r²SCAN run on C2 Hf1 Nb1(110) surface (No. 123), 6.8 Å film finished: E_vac − E_F = 3.3 eV
r²SCAN run on TiMoP2 (Imm2), (010) surface, 8.2 Å film finished: E_vac − E_F = 4.6 eV
PBEsol run on Au (Fm-3m), (001) surface, 8.2 Å film finished: E_vac − E_F = 5.2 eV [measured: work function = 5.47 eV (fcc, single crystal, (001) face)]
revPBE run on Ge2 Si4 W3, slab model of the (100) surface, about 12 Å thick ({112} on the underlying tetragonal axes), with V for the outermost Si finished: E_vac − E_F = 3.7 eV
optB86b-vdW run on carbon (No. 166), ultrathin sheet, 2 layers (remark: doubtful) finished: E_vac − E_F = 4.4 eV [measured: C (graphene monolayer, P63/mmc): work function = 4.65 eV (monolayer, ultraviolet photoemission spectroscopy)]
r²SCAN run on MoGeSi (Cmcm), (001) surface, 11.6 Å film finished: E_vac − E_F = 4.2 eV
LDA run on C2 P1 Ta1 (No. 156), ultrathin sheet, 1 layer (remark: doubtful) finished: E_vac − E_F = 6.1 eV
LDA run on Ag1 Ca2 Si1(010) surface (No. 38), 7.8 Å film finished: E_vac − E_F = 3.1 eV
LDA run on Mg2 Pt1 Si1(10-10) surface (No. 194), 7.4 Å film finished: E_vac − E_F = 3.8 eV
BLYP run on Hf1 Si4 Ti1(010) surface (No. 38), 7.2 Å film finished: E_vac − E_F = 3.8 eV
PBEsol run on Ge1 Ni1 Pd1 Si1(001) surface (No. 4), 16.7 Å film finished: E_vac − E_F = 4.6 eV
LDA run on C1 Hf1 N1 W1(11-20) surface (No. 156), 7.4 Å film finished: E_vac − E_F = 4.0 eV
PBE run on In3 Sr1(0001) surface (No. 194), 5.0 Å film finished: E_vac − E_F = 3.4 eV
r²SCAN run on CaCo2As2 (I4/mmm), (101) surface, 3.7 Å film (remark: doubtful) finished: E_vac − E_F = 4.7 eV
PBE+D3(BJ) run on Be1 C1 Si1 Te1 (No. 160), ultrathin sheet, 1 layer (remark: doubtful) finished: E_vac − E_F = 4.7 eV
TPSS run on Mo1 S1 Se1, Cl_Se in a sheet, 25% Cl (remark: doubtful) finished: E_vac − E_F = 4.1 eV
r²SCAN run on Al2 Si2 Sr1(10-11) surface (No. 164), 9.7 Å film finished: E_vac − E_F = 3.5 eV
LDA run on Ag1 Cu1 Sn1(100) surface (No. 139), 6.2 Å film (remark: doubtful: the cells may differ in a second way, such as a distortion that only some of them made, so their differences needn't come from the stated change) finished: E_vac − E_F = 4.5 eV
PBE+D2 run on Heusler LiAg2Sn (Fm-3m), (110) surface, 4.6 Å film finished: E_vac − E_F = 3.9 eV
r²SCAN run on C5 Ge1(11-20) surface (No. 156), 4.1 Å film finished: E_vac − E_F = 5.3 eV
optB88-vdW run on Al1 Ge1 H1 Sr1(11-20) surface (No. 156), 6.4 Å film finished: E_vac − E_F = 4.2 eV
vdW-DF-C09 run on Hf2Se3Te (Cm), sheet, 1 layer (remark: doubtful) finished: E_vac − E_F = 5.0 eV
rev-vdW-DF2 run on C2 Nb1 Sc1(11-20) surface (No. 166), 8.0 Å film finished: E_vac − E_F = 4.0 eV
LDA run on Ni1 Pd1 Si2(010) surface (No. 26), 17.8 Å film finished: E_vac − E_F = 4.6 eV
PBE run on Pd1 Si2 Ti1(100) surface (No. 31), 3.9 Å film finished: E_vac − E_F = 4.6 eV
PBE+D3(BJ) run on beta-tin-type indium monoantimonide(100) surface, 14.5 Å film finished: E_vac − E_F = 4.3 eV [measured: InSb (zinc blende, F-43m): work function = 4.77 eV]
AM05 run on cubic Mo4GaS8(001) surface, 9.7 Å film (remark: doubtful) finished: E_vac − E_F = 4.8 eV
RPBE run on AuCuSn8 (C222), (010) surface, 11.8 Å film finished: E_vac − E_F = 3.8 eV
PBEsol run on Na1 Pb3(111) surface (No. 221), 11.2 Å film finished: E_vac − E_F = 3.5 eV
BLYP run on Mo1 N2 Zr1(11-20) surface (No. 187), 9.0 Å film finished: E_vac − E_F = 3.5 eV
PBE run on Hf2 S8 Ti1 Zr1, V_S^× (next to 1 Hf and 2 Ti) in a sheet, 36-atom cell finished: E_vac − E_F = 5.1 eV
r²SCAN run on TiMo (Cmmm), (010) surface, 4.6 Å film finished: E_vac − E_F = 4.7 eV